Calculated properties

revPBE run on Cd2Zn3Se2Te3 [Cm, monoclinic] finished: volume = 30 Å³ per atom
PBE+D3(BJ) run on TiPt3S6Se2 [P3m1, trigonal] finished: volume = 18 Å³ per atom
DFT-PBE run on wurtzite zinc telluride [P6_3mc, hexagonal] finished: volume = 30 Å³ per atom; vs experiment: volume = 27.59 Å³/atom (diffraction)
DFT-PBEsol run on KEuPd5Zn5 [Cmm2, orthorhombic] finished: volume = 18 Å³ per atom